Mg4HfTiO8 in C2/m was studied in r2SCAN meta-GGA, where its lattice constant a equals 10.49 Å, its lattice constant b equals 5.991 Å and its lattice constant c equals 6.118 Å.

Within DFT (PBE), BaI2Li4Se2 in P4/mmm is found to have a lattice constant a of 4.862 Å and a lattice constant c of 11.69 Å.

Sc substituting for Cr in CuCrO2 in C2/m (1 in 8) was studied in DFT (PBEsol), where its lattice constant a equals 5.030 Å, its lattice constant b equals 2.981 Å, its lattice constant c equals 5.962 Å, its mean distance from the doped site to its 6 nearest neighbours equals 2.083 Å and its change in volume per atom equals 2.483 %.

Within DFT (PBEsol), Cl4K2Pd in P4/mmm is found to have a lattice constant a of 6.985 Å and a lattice constant c of 4.093 Å. Experiment gives it a = 7.075, c = 4.112 Å (X-ray diffraction).

Within rev-vdW-DF2, CdNiTiTe4 in R3m is found to have a lattice constant a of 3.808 Å, a lattice constant c of 41.29 Å, a density of 7.005 g/cm³, a mean distance to the nearest neighbour of 2.744 Å and a mean spacing of the layers of 13.76 Å.

Within DFT (PBEsol), GeMgN2 in R-3m is found to have a lattice constant a of 2.965 Å and a lattice constant c of 14.93 Å.

Si5Sn in P3m1 was studied in r2SCAN meta-GGA, where its lattice constant a equals 3.979 Å and its lattice constant c equals 9.769 Å.

Within DFT-LDA, bcc Mo is found to have a lattice constant a of 3.106 Å, a density of 10.63 g/cm³, a mean distance to the nearest neighbour of 2.690 Å and a mean distance from Mo to its 8 nearest neighbours of 2.690 Å. As measured, it has a = 3.15 Å (bcc, 298 K) and a density of 10220 kg/m³, or 10.22 g/cm³ (>99% pure).

Within DFT (PBEsol), a two-dimensional structure of ClCrO is found to have a lattice constant a of 3.160 Å, a lattice constant b of 3.834 Å, a mean distance to the nearest neighbour of 2.079 Å, a height between the outermost atoms of 5.041 Å and a mean distance from Cl to its 2 nearest neighbours of 2.306 Å.

Within PBE+D3(BJ), AsClTi in P3m1 (at a (0001) biaxial strain of -1%) is found to have a lattice constant a of 3.422 Å and a lattice constant c of 5.921 Å.

CoO3Y in R-3c was studied in DFT-LDA, where its lattice constant a equals 5.282 Å, its lattice constant c equals 12.00 Å, its density equals 6.730 g/cm³, its mean distance to the nearest neighbour equals 1.941 Å and its shortest distance between two atoms equals 1.879 Å.

Within DFT (PBEsol), AuCu2In2Ni in P3m1 is found to have a lattice constant a of 4.380 Å, a lattice constant c of 5.411 Å, a density of 11.31 g/cm³, a mean distance to the nearest neighbour of 2.618 Å and a shortest distance between two atoms of 2.574 Å.